First-principles data

HSEsol gives cubic lanthanum oxide (La₄O) (Pm-3m, #221) a calculated band gap of 0.00 eV.
GLLB-SC gives triclinic BaB₂SiSe₆ (P1, #1) a calculated band gap of 3.88 eV.
vdW-DF2 gives rhombohedral copper silicide (Cu₃Si₂) (R-3m, #166) (+2.25% [0001]/[1-100] shear strain) a calculated band gap of 0.00 eV.
PBEsol0 predicts that ScCuO2 (C2/m) has a calculated band gap of 4.33 eV. Experimentally, ScCuO2 (3-layer polytype, R-3m) has an optical gap of 3.88 eV (powder, UV-vis absorption spectra).
HSE06 hybrid DFT gives monoclinic intermetallic V₃Zn₆Al₂Ga (C2/m, #12) (-1.5% isotropic strain within the (001) plane) a calculated band gap of 0.00 eV.
DD-PBE0 predicts that tetragonal silver mercury iodide (Ag₂HgI₄) (P-42m, #111) has a calculated band gap of 2.39 eV. Experiment gives Ag2HgI4 (I-4) a band gap of 2.45 eV (nanostructure, diffuse reflectance).
HISS gives W3Pt6CoCu2 (Cmmm) a calculated band gap of 0.00 eV.
HISS predicts that Ba2SeH2 (I4/mmm) (+1% biaxial strain in the (100) plane, other dimensions held) has a calculated band gap of 3.21 eV.
DSH predicts that tetragonal Li₂TlPO₄ (I-42m, #121) (-1.5% axial strain in the [100] direction) has a calculated band gap of 5.68 eV.
HSE06 hybrid DFT predicts that tetragonal nickel aluminum arsenide (Ni₅AlAs) (P4/mmm, #123) has a calculated band gap of 0.00 eV.
HSE06 hybrid DFT gives orthorhombic intermetallic NbMo₂Al (Ama2, #40) a calculated band gap of 0.00 eV.
DD-PBE0+SOC gives orthorhombic LaLu₃Te₄F₄ (Imm2, #44) a calculated band gap of 1.30 eV.
HSE06 hybrid DFT gives orthorhombic intermetallic TiPt₂ (Cmcm, #63) a calculated band gap of 0.00 eV.
DFT-LDA gives orthorhombic cesium magnesium tin silicide (Cs₄Mg₂SnSi) (Amm2, #38) (remark: doubtful: the gap is so narrow that the bands may be crossed or inverted) a calculated band gap of 0.13 eV.
HSE06 hybrid DFT gives tetragonal Mg₂SeTe (I-42d, #122) (+2.4% isotropic strain within the (001) plane) a calculated band gap of 3.06 eV.
HISS predicts that R-Nb₂O₅ (-2% axial strain in the [001] direction) has a calculated band gap of 4.33 eV. In the lab, unstrained Nb2O5 (U3O8 type) shows a band gap of 3.3 eV.